Simulation summary

| Crystal | Symmetry | Theory | Result | experiment |
|---|---|---|---|---|
| tetragonal BaSnN2 | I-42d | HSE | calculated minimum direct band gap 2.51 eV | - |
| SrZn2OS2 | Pmn21 | HSE | calculated minimum direct band gap 3.51 eV; density 4.14 g cm⁻³ | - |
| orthorhombic La2MoO6 | Ccce | HSE | calculated minimum direct band gap 4.12 eV | La2MoO6 (I-42m): band gap 3.65 eV (powder, absorption edge from reflection spectrum) |
| NaUO3 | Pnma | r2SCAN+U | calculated minimum direct band gap 2.44 eV | - |
| tetragonal CCl4 | I-42m | r2SCAN+rVV10 | calculated minimum direct band gap 4.50 eV | - |
| monoclinic Bi3O4Cl | C2/c | HSE | calculated minimum direct band gap 3.63 eV | - |
| orthorhombic Pb2ZnWO6 | Pmn21 | HSE | calculated minimum direct band gap 3.76 eV | - |
| monoclinic BaSrI4 | P21/m | r2SCAN+rVV10 | calculated minimum direct band gap 3.76 eV | - |
| delafossite AgCrO2 | R-3m | r2SCAN+U | calculated minimum direct band gap 2.53 eV | smallest direct gap 2.9 eV (powder, diffuse reflectance) |
| FeVF6 | R-3 | r2SCAN+U | calculated minimum direct band gap 1.39 eV | - |
| α-P4S5 | - | HSE | calculated minimum direct band gap 3.29 eV | - |
| rhombohedral RbPaSe3 | R-3m | HSE | calculated minimum direct band gap 1.52 eV; calculated Eg (with SOC) 1.36 eV | - |
| tetragonal PdPtI8 | I41 | HSE | calculated minimum direct band gap 0.99 eV | - |
| rhombohedral NaBi(BO3)2 | R-3 | HSE | calculated minimum direct band gap 3.65 eV | - |
| triclinic Na6Si2O7 | P1 | HSE | calculated minimum direct band gap 4.81 eV | - |
| PaGeO4 | I41/amd | HSE | calculated minimum direct band gap 1.89 eV | - |
| trigonal CaI2 | P-3m1 | HSE | calculated minimum direct band gap 5.20 eV | - |
| rhombohedral LiAlS2 | R-3m | HSE | calculated minimum direct band gap 4.10 eV; density 2.58 g cm⁻³; energy above the convex hull of competing phases 68 meV/atom | - |
| BaHfCl6 | P42/m | HSE | calculated minimum direct band gap 5.32 eV | - |
| monoclinic ZnBe2N2 | C2/m | r2SCANh | calculated minimum direct band gap 3.73 eV; density 4.54 g cm⁻³ | - |
| LiSrSb | Pnma | HSE | calculated minimum direct band gap 1.18 eV | - |
| triclinic H4POBr | P1 | HSE06+D3 | calculated minimum direct band gap 4.75 eV; density 2.14 g cm⁻³ | - |
| rhombohedral KCaF3 | R3c | HSE | calculated minimum direct band gap 8.90 eV | KCaF3 (Pnma): band gap 10.86 eV |
| monoclinic CsBiCl6 | C2/c | GGA-PBE | calculated minimum direct band gap 0.81 eV | - |
| RbPbF3 | R3c | HSE | calculated minimum direct band gap 5.65 eV | - |
| α-Cs3Sb2Cl9 | P-3m1 | r²SCAN | calculated minimum direct band gap 2.67 eV | Cs3Sb2Cl9 (orthorhombic beta phase, Pnma): optical gap 2.98 eV (UV-vis diffuse reflectance) |
| rhombohedral Al3O3N | R-3m | HSE | calculated minimum direct band gap 5.90 eV; density 3.75 g cm⁻³; energy above the convex hull of competing phases 54 meV/atom | Al3O3N (cubic, Fd-3m): density 3.78 g/cm³ (calculated from lattice parameter) |
| monoclinic Ca2AlCl7 | C2 | HSE | calculated minimum direct band gap 6.37 eV | - |
| trigonal Cu2Mg2Se2S | P3m1 | HSEsol | calculated minimum direct band gap 1.94 eV; density 4.93 g cm⁻³; energy above the convex hull of competing phases 35 meV/atom | - |
| paramelaconite (Cu4O3) | - | r2SCAN+rVV10 | calculated minimum direct band gap 0.73 eV | Cu4O3 (paramelaconite, I41/amd): smallest direct gap 1.37 eV (film, 300 K, UV-Vis-NIR transmission and reflectance) |
| Ba3Nb2O8 | R-3 | HSE | calculated minimum direct band gap 6.29 eV | - |
| monoclinic ScWO4 | P21 | r2SCAN+U | calculated minimum direct band gap 1.36 eV | - |